Formula	Space group	System	Functional	Calculated energy gap [eV]	measured
CuAu3Ag2In4Sn2	Fmm2	-	LDA	0.0	-
(010)-oriented IrB surface	Pnma	5.7 Å film	HSEsol	0.0	-
Ba2HgAsBi	Cmc21	(110) surface, 9.2 Å film	PBEsol	0.6	-
Hg3Zn2Te5	I-4m2	-	HISS	1.0	-
(10-10)-oriented La3FeAl3Si2 surface	P-62m	18.3 Å film	r²SCAN+rVV10	0.0	-
TiNb2Mn3	P4/mmm	-	GAM	0.0	-
AuSn3Sb	P21/c	-	r²SCAN+rVV10	0.0	-
Mg4Cu2Zn	R-3m	-	HSEsol	0.0	-
Bi2Se2Te	R3m	sheet, 2 layers	PBEsol+D3	0.4	bulk Bi2Se2Te (alloy, R-3m): band gap 0.25 eV (ARPES at 10-80 K)
Ag4SiO4	P42/n	-	vdW-DF3-opt2	0.8	-
Fe2Al	I4/mmm	-	HISS	0.0	-
V5Ga3	I-4m2	-	r²SCAN+SOC	0.0	-